| formula | symmetry | case | theory | calculated band gap [eV] | experiment |
|---|---|---|---|---|---|
| rhombohedral Al2S3 (aluminium sulfide) | R-3 | - | DFT-PBEsol | 2.16 | Al2S3 (α, P61): band gap = 4.1 eV (300 K) |
| tetragonal K2HgSnSe4 | I-42m | +3% (001) biaxial strain, out-of-plane dimension fixed | r2SCANh | 2.52 | unstrained K2HgSnSe4 (tetragonal): band gap = 2.01 eV |
| trigonal Cd3Mg3Se5Te | P3m1 | - | DFT-HSE06 | 1.80 | - |
| orthorhombic LaO2 | Immm | - | DFT-HSE06 | 4.58 | - |
| rhombohedral GeBiTe3 | R-3 | cell parameters taken from SiBiTe3 | HSE06+D3(BJ) | 0.70 | - |
| Fe3Al | Fm-3m | +1% biaxial strain in the (001) plane | DFT-PBEsol | 0.00 | unstrained Fe3Al (Fm-3m): band gap = 0 eV (metallic, no gap) |
| rhombohedral FeGeF6 | R-3 | - | PBEsol+DMFT | 3.03 | - |
| chalcopyrite AGSe | - | [110] axis strained uniaxially by +1.6% | DFT-r2SCAN | 0.84 | unstrained AgGaSe2 (I-42d): band gap = 1.83 eV |
| AgGeSiAs2P | P1 | - | optB86b-vdW | 0.00 | - |
| Cs3SbTe3 | R3m | - | GW (G0W0@r2SCAN) | 2.45 | - |
| Ga2AlNAs2 | Cm | - | SOGGA11 | 0.00 | - |
| YLuHgO2 | I4mm | - | DFT-r2SCAN | 0.00 | - |
| orthorhombic BaSi (barium monosilicide) | Imma | - | N12 | 0.00 | - |
| 3R-molybdenum diselenide | R3m | - | SOGGA11 | 1.05 | MoSe2 (R3m): optical gap = 1.54 eV (nanostructure, 1 layer, photoluminescence) |
| InZrCu4 | F-43m | - | HISS | 0.00 | - |
| SrMgC2O6 | R-3 | - | HISS+SOC | 8.11 | - |